First-principles data

crystal; symmetry; system; measured; functional; remark; result
IrPtSn4; P4/mmm; -; -; MS-B86bl; -; enthalpy of formation -0.45 eV/atom
HfTi2S6; R-3; -; -; r²SCAN; doubtful: it includes the strain energy of another functional's geometry; enthalpy of formation -1.62 eV/atom
Lu10CuAu; I4/mmm; +2.4% uniaxial strain along [001], other dimensions held; -; r²SCAN; -; "average nearest-neighbor distance 3.197 Å; shortest Au–X distance (X in the first shell) 2.982 Å; d_max from Au to its first coordination shell 2.982 Å"
Ga5Al3Sb4As4; Amm2; -; -; M06-SX; doubtful: it includes the strain energy of another functional's geometry; enthalpy of mixing ΔH_mix from the Amm2 end members Ga5Al3Sb8 and Ga5Al3As8 38.73 meV per atom
VCr3Se3S3; P1; -; -; GGA-PBEsol; not the ground state; V/N 17.4 A^3/atom
CaZr2Ni2; I4/mmm; -; -; GGA-PBEsol; without LO-TO splitting; maximum zone-center phonon frequency (no LO-TO splitting) 257 1/cm
MgAg2SnSe4; I-42m; -; -; GGA-PBEsol; -; enthalpy of formation -0.44 eV/atom
Ge5Si3; R3m; -1.2% uniaxial strain along [11-20]; -; GGA-PBEsol; without LO-TO splitting; maximum zone-center phonon frequency (no LO-TO splitting) 405 1/cm
Au2ZnSnTe4; I-4; -; -; PET-OMAD-S (machine-learned potential); -; enthalpy of formation -0.10 eV/atom
Au2Cu2In; C2/m; -; -; GGA-PBEsol; -; "minimum optical phonon frequency ω_min at the Γ point (imaginary modes negative) 68.25 1/cm; electron-phonon mass enhancement parameter λ 0.374; electron MFP at 300 K 12.95 nm"
Pb2CaBiBr2Cl; P4/mmm; -; -; PET-OMAD-S (machine-learned potential); -; K0 32 GPa
Ti7Ge; Pm-3; -; -; rVV10; -; density of states N(E) averaged over approximately EF ± 0.2 eV 1.715 states/eV per atom
Au3Cu; P4/mmm; -; Au3Cu (Pm-3m): volume 15.58 Å³/atom (diffraction); HSE06; -; V/N 16.2 A^3/atom
V2Pd5Pt; I4/mmm; -; -; PBEsol+DMFT; not the ground state; "maximum PM-phase persistent d-shell moment 1.557 μ_B; largest equal-time local magnetic moment of any d shell 2.343 μ_B; quasiparticle mass enhancement 1/Z 2.360"
BeCd3Se4; I-42m; -; -; HSE06; -; enthalpy of formation -0.78 eV/atom
Sn3Pb6Si; R3m; -; -; PET-OMat-S (machine-learned potential); -; V/N 38.9 A^3/atom
Ag3As11; Cm; ε_biax = +2% in the (001) plane; -; GGA-PBEsol; -; theoretical direct gap Eg,dir 0.650 eV
Zr4CN; Cmmm; ε_biax = -2% in the (010) plane; -; optB86b-vdW; -; V/N 16.0 A^3/atom
rutile GeO2; -; [001] axis strained by +2%, remaining dimensions unchanged; unstrained GeO2 (rutile, P42/mnm): band gap 4.68 eV; GW (G₀W₀@HSE06); -; theoretical direct gap Eg,dir 4.295 eV
InN; F-43m; ε_biax = -1.6% in the (001) plane; unstrained InN (zincblende, F-43m): band gap 0.61 eV (direct); SCAN0; -; theoretical direct gap Eg,dir 1.419 eV
BaSrB2S5; P1; -; -; MACE-MPA-0 (machine-learned potential); -; V/N 27.2 A^3/atom
half-Heusler HfIrAs; F-43m; -; -; SCAN; -; V/N 18.3 A^3/atom
GaAs; -; -; volume 22.59 Å³/atom (diffraction); MS2; -; V/N 23.0 A^3/atom
hexagonal close-packed Ti; -; -; volume 17.64 Å³/atom (diffraction); TM; -; V/N 17.1 A^3/atom